Within DFT-PBE, Ga substituting for Zn (site 2 of 3) in MgZn₅O₆ (R3) (1 of 10 replaced) is found to have a cell length a of 5.708 angstrom, a lattice parameter c of 15.93 angstrom, an average distance from the dopant site to its 4 nearest neighbors of 1.916 angstrom and a per-atom volume change ΔV/V0 of 1.017 %.
Within DFT-PBEsol, the (100) surface of NiSi (Pmmn) (4.4 Å film) is found to have a computed electronic band gap of 0.0 eV. In the lab, bulk NiSi (Pnma) shows a band gap of 0 eV (a metal, no gap).
Within PBEsol+D3(BJ), MgTe (Fm-3m) (remark: doubtful: it includes the strain energy of another functional's geometry) is found to have a ΔHf of -0.8 eV/atom. Experimentally, MgTe (wurtzite (B4), P63mc) has a formation enthalpy of -208 kJ/mol (298 K).
A neutral Ge-site vacancy in α-GeSe (supercell of 32 atoms, under selenium-rich conditions) was studied in MACE-MPA-0 (machine-learned potential) (remark: doubtful: it includes the strain energy of another functional's geometry), where its formation energy equals 0.0 eV.
Within DFT-PBEsol, the (110) SrCaSbI surface (P4/mmm) (6.6 Å thin film) is found to have an E_surf of 0.3 J m-2.
A thin (110)-oriented layer of GaSb (approximately 9 Å thick, with P on the outermost Sb sites) was studied in HSE06@PBE, where its electron affinity (EA) equals 4.4 eV.
Within GFN1-xTB (tight binding), NbSi₄C₅ (Cm) is found to have an electronic density of states near the Fermi level (within about 0.4 eV) of 0.361 states/eV per atom.
The (100) surface of KLaTi2O6 (I-42m) (8.3 Å film) was studied in DFT-PBE, where its mean nearest-neighbour distance equals 2.013 angstrom, its z_max − z_min of the slab's atomic positions equals 7.602 angstrom and its minimum interatomic distance equals 1.778 angstrom.
A 2D slab of ordered W₀.₅Mo₀.₅Te₂ (Pmn2₁) (2 ML) was studied in PBE+D3(BJ), where its electronic density of states near the Fermi level (within about 0.2 eV) equals 0.240 states/eV per atom.
The (010) surface of Hg3Se2Te (Imm2) (6.8 Å film) was studied in DFT-PBE, where its ionization potential (IP) equals 5.1 eV.
the (110) B1 KF surface (16.9 Å thin film) was studied in PBE+D3(BJ), where its electron affinity (EA) equals 0.9 eV.
Within PET-MAD-S 1.6 (machine-learned potential), the (111) surface of cubic SrF2 (Fm-3m) (16.6 Å film) is found to have an E_surf of 0.5 J m-2. In the lab, it shows a surface energy of 0.356 J/m² (single crystal, (111) face, cleavage).
The (11-20) surface of KNaI2 (R-3m) (9.4 Å film) was studied in PBE+D4 (remark: doubtful: it includes the strain energy of another functional's geometry), where its E_surf equals 0.2 J m-2.
the (11-20) ordered In₀.₆Ga₀.₄P₀.₆As₀.₄ surface (R3m) (4.1 Å thin film) was studied in DFT-r2SCAN, where its ionization potential (IP) equals 5.6 eV.
Within DFT-PBE, the (0001) surface of trigonal Te (P3121) (15.9 Å film) is found to have a mean nearest-neighbour distance of 2.848 angstrom, a z_max − z_min of the slab's atomic positions of 12.94 angstrom and a minimum interatomic distance of 2.753 angstrom.
Within PW91, B2 ScRu is found to have a computed electronic band gap of 0.0 eV.
the (100) ordered Al₀.₅Ga₀.₅N surface (Pca2₁) (13.7 Å thin film) was studied in HSE06@PBE, where its computed Eg^dir equals 3.470 eV.
Within DFT-r2SCAN, N substituting for O (4-fold site) in ordered Sn₀.₅Si₀.₅O₂ (Cmmm) (x_N = 12.5%) is found to have a cell length a of 6.272 angstrom, a unit-cell edge length b of 6.477 angstrom, a lattice parameter c of 2.963 angstrom, an average distance from the dopant site to its 4 nearest neighbors of 2.063 angstrom and a per-atom volume change ΔV/V0 of 1.843 %.
the (110) B3 AlSb surface (13.1 Å thin film) was studied in LAK, where its E_surf equals 0.7 J m-2.
Within DFT-PBEsol, the (001) ordered Sc₀.₆Al₀.₄N surface (Immm) (22.8 Å thin film) is found to have an ionization potential (IP) of 3.1 eV.
γ-TeO2 (P212121) was studied in DFT-PBE (remark: doubtful), where its ΔHf equals -0.9 eV/atom. In the lab, TeO2 (P41212) shows a formation enthalpy of -77.69 kcal/mol (298 K).
ordered ZnIn₀.₅Al₁.₅O₄ (Cm) was studied in DFT-r2SCAN (remark: doubtful: it includes the strain energy of another functional's geometry), where its ΔHf equals -2.5 eV/atom.
Within DFT (LDA), the (010) CuAuTe surface (Cmcm) (8.9 Å thin film) (remark: doubtful: it includes the strain energy of another functional's geometry) is found to have an E_surf of 0.5 J m-2.
Si substituting for Ga in ordered In₀.₅Ga₀.₅Se (P4/mmm) (x_Si = 12.5%) was studied in AM05, where its electronic density of states near the Fermi level (within about 0.4 eV) equals 0.368 states/eV per atom.